DFT results

HSE06 gives WFeSi [No. 216] a theoretical band gap Eg of 0.59 eV.
HSE06 gives SrSiO₂(OH)₂ [No. 9] a theoretical band gap Eg of 6.99 eV.
HSE06 predicts that Gd₂W₄O₁₅ [No. 14] has a theoretical band gap Eg of 5.49 eV.
r2SCAN predicts that ZnIn₆Al₂SnN₁₀ [No. 1] has a theoretical band gap Eg of 0.64 eV.
r2SCAN predicts that Li₁₇GdTa₁₈CO₃₅ [No. 8] has a theoretical band gap Eg of 1.76 eV.
DD-r2SCANH gives MgAl₂SiC₃ [No. 31] a theoretical band gap Eg of 3.10 eV.
r2SCAN gives NbW₂B [No. 59] a theoretical band gap Eg of 0.00 eV.
HSE06 gives Mg₃Ta₄O₁₂F₂ [No. 14] a theoretical band gap Eg of 5.06 eV.
r2SCAN predicts that Al₄SiC₄ [No. 121] has a theoretical band gap Eg of 1.67 eV. In experiments on Al4SiC4 (hexagonal wurtzite-type Al4SiC4, P63mc), the band gap is 2.5 eV (phase modulated spectroscopic ellipsometry).
r2SCAN gives RbReO₄ [No. 60] a theoretical band gap Eg of 4.78 eV.
HSE06 predicts that AlCrO3 [C2/c] has a theoretical band gap Eg of 4.74 eV.
DD-r2SCANH with spin-orbit coupling gives Cu₂InAlS₄ [No. 82] a theoretical band gap Eg of 2.27 eV.
r2SCAN predicts that Cr₄BeB₄ [No. 12] has a theoretical band gap Eg of 0.00 eV.
r2SCAN+rVV10 predicts that IrSbPS₄Br₃ [No. 2] has a theoretical band gap Eg of 1.74 eV.
HSE06 predicts that Ba₈Zr₃TiSe₂S₁₄ [No. 99] has a theoretical band gap Eg of 0.98 eV.
DD-r2SCANH with spin-orbit coupling gives TlIn3O3(OH)5F [Pmn21] a theoretical band gap Eg of 3.67 eV.
HSE06 predicts that RbY2Ti2TaO10 [P21/c] has a theoretical band gap Eg of 4.72 eV.
r2SCAN predicts that Pb₂VO₄ [No. 135] has a theoretical band gap Eg of 0.60 eV.
HSE06 predicts that TlZn₂RhSe₄ [No. 164] has a theoretical band gap Eg of 1.29 eV.
DD-RSH-CAM gives betaII-Li₃VO₄ a theoretical band gap Eg of 8.23 eV. Measurements on Li3VO4 (Pmn21) find an optical gap of 3.87 eV (single crystal, UV-visible transmission edge).
HSE06 gives Cu₃Al₅As₂Se₆ [No. 217] a theoretical band gap Eg of 2.36 eV.
r2SCAN gives YMgAu₂Sn₂ [No. 115] a theoretical band gap Eg of 0.00 eV.
HSE06 gives InGaN₂ [No. 26] a theoretical band gap Eg of 1.63 eV. Experimentally, In0.5Ga0.5N (alloy, wurtzite, P63mc) has a band gap of 1.75 eV (film, 295 K, optical absorption).
G0W0 with spin-orbit coupling gives MgZn3Se4 [P-43m] a theoretical band gap Eg of 2.94 eV.
HSEsol predicts that BaIn4O7 [Cmcm] has a theoretical band gap Eg of 2.46 eV.
r2SCAN+rVV10 gives SnGeSbTe [No. 166] a theoretical band gap Eg of 0.00 eV.
HSE06 predicts that Cu₂WS₄ [No. 111] has a theoretical band gap Eg of 2.32 eV. In the lab, Cu2WS4 (I-42m) shows a band gap of 2.1 eV (powder, diffuse reflectance).
evGW0 predicts that Bi₈In₃IrTa₄O₂₈ [No. 1] has a theoretical band gap Eg of 2.57 eV.
HSE06 predicts that NaAgNi₂V₂O₈ [No. 11] has a theoretical band gap Eg of 3.66 eV.
r2SCAN predicts that TiFe₂₄Zn₇ [No. 8] has a theoretical band gap Eg of 0.00 eV.
r2SCAN gives CuGe₁₂Si₁₆P₃ [No. 1] a theoretical band gap Eg of 0.25 eV.
HSE06 gives Li6ZnGeSi2Te2Se8 [C2] a theoretical band gap Eg of 2.74 eV.